Simulation summary

With DFT (r2SCAN), we obtain for GdNi₄Si (space group Cmmm) a computed band gap Eg of 0.00 eV.
Calculations on KCePdSe3 (space group P21/m) with r²SCAN+rVV10 yield a computed band gap Eg of 0.00 eV.
With hybrid DFT (HSE06), we obtain for calcium sulfate hemihydrate (Ca₂(SO₄)₂·H₂O) (space group C2) a computed band gap Eg of 7.87 eV.
With DFT (r2SCAN), we obtain for ZrNbB2 (space group Amm2) a computed band gap Eg of 0.00 eV.
Calculations on FeGeAsO (space group Pmc2₁) with hybrid DFT (HSE06) yield a computed band gap Eg of 0.00 eV.
Calculations on HfTiMnCo (space group F4̄3m) with DFT (r2SCAN) yield a computed band gap Eg of 0.00 eV.
Calculations on Ba₂NiAs₂ (space group C2/m) with hybrid DFT (HSE06) yield a computed band gap Eg of 0.00 eV.
Calculations on Ba₄SbN (space group C2/c) with hybrid DFT (HSE06) yield a computed band gap Eg of 0.00 eV.
Calculations on BaIn2Si2 (space group Cmcm) with hybrid DFT (HSE06) yield a computed band gap Eg of 0.00 eV.
Calculations on Sr3Hf2TiO9 (space group P-3m1) with DFT (r2SCAN) yield a computed band gap Eg of 3.22 eV.
Calculations on C₁₉H₁₃N₅O₂ (space group Cc) with r²SCAN+rVV10 yield a computed band gap Eg of 3.64 eV.
As measured, Na2ZnSe2 (Ibam) has a band gap of 2.9 eV (powder, diffuse reflectance). With hybrid DFT (HSE06), we obtain for Na₂ZnSe₂ (space group Ibam) a computed band gap Eg of 2.88 eV.